Computed values

We ran PBE0 on AlSi2HS (P3m1) (on the lattice of GaSi2HS) and found that its calculated VBM–CBM gap is 2.56 eV.
We ran PBEsol on lithium copper antimonide (Li2CuSb) (F-43m, #216) and found that its calculated VBM–CBM gap is 0.46 eV.
We ran HISS on intermetallic Ti2Cu3Ag (P-6m2, #187) and found that its electronic density of states near the Fermi level (within about 0.4 eV) is 0.534 states/eV per atom, its max. Γ phonon freq. (computed cell) is 249.7 cm⁻¹ and its ΔH_mix relative to TiCu2 (P6/mmm) and TiAg2 (P6/mmm) is 30.42 meV/atom.
We ran SevenNet-0 (machine-learned potential) on Pd4CuIn (P3m1) and found that its cell volume per atom is 15.9 A^3/atom.
We ran PET-OMat-S (machine-learned potential) on intermetallic MgTiAgIn (P4mm, #99) and found that its elastic modulus C44 is 51.12 GPa, its ν_VRH is 0.284, its aggregate compressional wave velocity V_P is 4.329 km/s, its aggregate shear-wave velocity V_S is 2.378 km/s and its Debye temperature (elastic) is 293.7 K.
When yttrium silver aluminum germanide (Y3AgAl3Ge2) (P-62m, #189) is calculated with PBEsol, the K_0 is 88 GPa.
We ran M06-SX on intermetallic BaCaIrGa (R3m, #160) and found that its electronic density of states near the Fermi level (within about 0.2 eV) is 0.571 states/eV per atom.
We ran HISS on In6AsSb5 (P3m1, #156) and found that its calculated direct band gap is 0.170 eV.
We ran HSE06 on NH4I (Imm2, #44) (in the NH4At lattice) (remark: doubtful: the pseudopotential, basis or grid may have caused an error) and found that its calculated VBM–CBM gap is 7.84 eV.
We ran HSE06 on Ca2AgCuP2 (P-6m2) and found that its calculated VBM–CBM gap is 0.68 eV.
In experiments on Ni3Fe (Pm-3m), the ordered moment is 2.97 μB (for Fe, neutron diffraction). When L12 Ni3Fe (Pm-3m) is calculated with mBEEF, the electronic density of states near the Fermi level (within about 0.2 eV) is 0.595 states/eV per atom, the average v_F is 3.895 10⁵ m/s, the spin polarization near the Fermi level is -55.85 % and the largest local spin magnetic moment μ_spin is 3.156 Bohr magnetons.
We ran LDA on intermetallic Sc2Co3Pt (R-3m, #166) and found that its electronic density of states near the Fermi level (within about 0.2 eV) is 0.946 states/eV per atom, its spin polarization near the Fermi level is -38.89 % and its largest local spin magnetic moment μ_spin is 1.084 Bohr magnetons.
We ran N12 on Mg2Cd4TeSSe4 (C2/m, #12) (-1.5% equibiaxial strain in (001)) and found that its lowest zone-centre optic mode frequency (negative when imaginary) is -49.75 cm⁻¹.
We ran HISS on MgCd3S4 (R3m) (-4.5% biaxial strain in the (10-10) plane) (remark: without LO-TO splitting) and found that its top zone-centre optical mode is 396 cm⁻¹.
We ran PBEsol on yttrium indium gallium nitride (YInGa2N4) (P3m1, #156) and found that its electron band mass is 0.13 m₀.
When LiAg2NbSe3S (Cm, #8) is calculated with PBEsol, the shear modulus (VRH average) is 9.16 GPa, the Young's modulus (Voigt–Reuss–Hill average) is 23.68 GPa, the max. Γ phonon freq. (computed cell) is 421.8 cm⁻¹, the ΔH_mix relative to LiAg2NbSe4 (P-42m) and LiAg2NbS4 (P-42m) is -2.085 meV/atom, the ν_VRH is 0.292 and the aggregate compressional wave velocity V_P is 2.676 km/s.
We ran HISS on Ga2PSb (P3m1) (remark: doubtful) and found that its calculated VBM–CBM gap is 0.24 eV.
We ran PBEsol on intermetallic YAu (P63/mmc, #194) and found that its lowest zone-centre optic mode frequency (negative when imaginary) is 74.29 cm⁻¹.
We ran vdW-DF3-opt2 on magnesium cadmium beryllium telluride (MgCd2Be2Te5) (I-4m2, #119) and found that its calculated VBM–CBM gap is 1.52 eV.
Experimentally, unstrained TaB (Cmcm) has a band gap of 0 eV (a metal, no gap). We ran r2SCAN on TaB (Cmcm) (+1.5% shear strain between [100] and [010]) and found that its calculated VBM–CBM gap is 0.00 eV.
When Al4P2AsSb (P-4m2, #115) is calculated with MGGAC, the electron band mass is 0.30 m₀.
We ran PET-OMAD-S (machine-learned potential) on beryllium scandium aluminum selenide (BeScAlSe4) (I-4, #82) and found that its E_f is -0.99 eV/atom.
In the lab, unstrained GaN (zincblende, F-43m) shows a band gap of 3.23 eV (298 K). When zinc blende GaN (F-43m, #216) (uniaxially strained by +1.5% along [111]) is calculated with r2SCAN+D3(BJ), the calculated VBM–CBM gap is 2.18 eV.
When TiTaCr4 (F-43m) (+1% biaxial strain in the (110) plane) is calculated with MACE-MPA-0 (machine-learned potential), the cell volume per atom is 13.9 A^3/atom.